{"formula": "VCrAs2", "sg": "Pmc21", "xc": "r²SCAN", "formation energy from the elements [eV/atom]": -0.30}
{"formula": "InGaSe2", "sg": "P3m1", "case": "sheet, 1 layer", "xc": "MACE-MPA-0+D3(BJ) (machine-learned potential)", "formation energy from the elements [eV/atom]": -0.47}
{"formula": "GaIn5PSbAs4", "sg": "No. 8", "xc": "PBE", "formation energy from the elements [eV/atom]": -0.21}
{"formula": "D022 Al3Zr", "xc": "PET-OMAD-S (machine-learned potential)", "formation energy from the elements [eV/atom]": -0.47, "experiment": "Al3Zr (D023 tetragonal (tI16), I4/mmm): formation enthalpy = -206.4 kJ/mol (298 K, solution calorimetry in liquid Al)"}
{"formula": "PtSnS4", "sg": "No. 12", "xc": "MS2", "remark": "doubtful: it includes the strain energy of another functional's geometry", "formation energy from the elements [eV/atom]": -0.43}
{"formula": "In2Sc2YN5", "sg": "No. 166", "xc": "LDA", "formation energy from the elements [eV/atom]": -1.55}
{"formula": "SnIn3Cu4", "sg": "No. 25", "xc": "r²SCAN", "remark": "doubtful: it includes the strain energy of another functional's geometry", "formation energy from the elements [eV/atom]": 0.04}
{"formula": "InAgAu3", "sg": "No. 156", "xc": "MACE-MPA-0 (machine-learned potential)", "formation energy from the elements [eV/atom]": -0.07}
{"formula": "ilmenite-type BiAgO3", "xc": "SevenNet-l3i5 (machine-learned potential)", "formation energy from the elements [eV/atom]": -0.59}
{"formula": "W2Mo2SeSTe6", "sg": "Cm", "xc": "SCAN", "remark": "doubtful: it includes the strain energy of another functional's geometry", "formation energy from the elements [eV/atom]": -0.25}
{"formula": "ordered GeS0.5Se0.25Te0.25", "sg": "No. 6", "xc": "LDA", "formation energy from the elements [eV/atom]": -0.23}
{"formula": "TiBa3O5", "sg": "No. 140", "xc": "PBE", "formation energy from the elements [eV/atom]": -2.89}